compound  symmetry  case  expt.  theory  remark  result
orthorhombic potassium metaniobate  -  Ga substituting for Nb, substituted fraction x = 1/6  -  optPBE-vdW  doubtful: it includes the strain energy of another functional's geometry  substitutional energy 7.47 eV
TiV2N  P4/nmm  (100) surface, 4.5 Å slab  -  DFT-PBEsol  -  surface energy σ 2.91 J m⁻²
CoPt4Pd  P4/mmm  -  -  EAM (force field)  -  G_VRH 66.29 GPa; Hill Young's modulus EH 183.4 GPa; elastic stiffness c11 381.7 GPa; elastic stiffness c12 201.5 GPa; elastic stiffness c13 230.4 GPa; elastic stiffness c33 284.1 GPa
NdIrP  I41md  (110) surface, 4.3 Å slab  -  PBEsol+SOC  -  average DOS within approximately ±0.2 eV of the Fermi level 1.597 states/eV per atom; maximum spin magnetic moment on a single atom 3.034 Bohr magnetons; largest single-atom μ_orb (magnitude) 2.023 Bohr magnetons
Cd2HgTe3  Pmn21  (100) surface, 9.2 Å film  -  DFT-r2SCAN  -  surface energy σ 0.22 J m⁻²
GeAs2Te4  R-3m  Fe substituting for Ge, 1 in 4  -  rVV10  -  total spin moment ms of the cell 4 Bohr magnetons; maximum spin magnetic moment on a single atom 3.077 Bohr magnetons
Ta3V2C5  I4/mmm  -  -  DFT-r2SCAN  -  length of lattice vector a 3.088 Å; c 21.78 Å; volumetric mass density 11.27 g/cc; average nearest-neighbour interatomic distance 2.142 Å; min. internuclear distance 2.122 Å
GaSe (gallium monoselenide)  P-6m2  Rh substituting for Ga (site 1 of 2), substituted fraction x = 1/16  -  r2SCAN+D3(BJ)  -  length of lattice vector a 3.768 Å; c 15.82 Å; average nearest-neighbor distance at the 4-coordinate dopant site 2.383 Å; relative change in mean atomic volume -0.935 %
BaCaMgAu2  I-4m2  neutral Ca vacancy, 25-atom supercell  -  r2SCAN+SOC  -  average DOS within approximately ±0.4 eV of the Fermi level 0.554 states/eV per atom
Rh3CuAl2  P4/mmm  neutral Cu vacancy, 24-atom cell  -  HLE17  -  average DOS within approximately ±0.4 eV of the Fermi level 0.507 states/eV per atom
Rb3AuBr2  I4/mmm  Ba substituting for Rb (next to 4 Au and 2 Br), substituted fraction x = 1/15  -  DFT (LDA)  doubtful: it includes the strain energy of another functional's geometry  substitutional energy -0.85 eV
Mo3Ge2Si4  I4/mmm  Bi substituting for Ge, 25% Bi substitution  -  DFT-r2SCAN  -  length of lattice vector a 3.276 Å; c 24.51 Å; average nearest-neighbor distance at the 10-coordinate dopant site 2.830 Å; relative change in mean atomic volume 5.009 %
2H-silver nickel oxide  P63/mmc  -  AgNiO2 (2H delafossite, charge-ordered tripled cell, P6322): ordered moment 1.552 μB (for Ni, 4 K, neutron powder diffraction)  DFT-HSE06  -  average DOS within approximately ±0.4 eV of the Fermi level 0.269 states/eV per atom; spin polarization near the Fermi level 99.99 %; maximum spin magnetic moment on a single atom 1.220 Bohr magnetons
Ga6AlBP4Sb4  Cm  -  -  DFT-HSE06  -  calculated electronic band gap 0.29 eV
AlNbCN  P3m1  -  -  DFT-HSE06  doubtful: it includes the strain energy of another functional's geometry  formation energy per atom -0.48 eV/atom
Ca2RhAl3  R-3m  neutral Rh on the Al site, relative to the pure elements, supercell of 24 atoms  -  DFT (LDA)  doubtful: it includes the strain energy of another functional's geometry  E_form -0.42 eV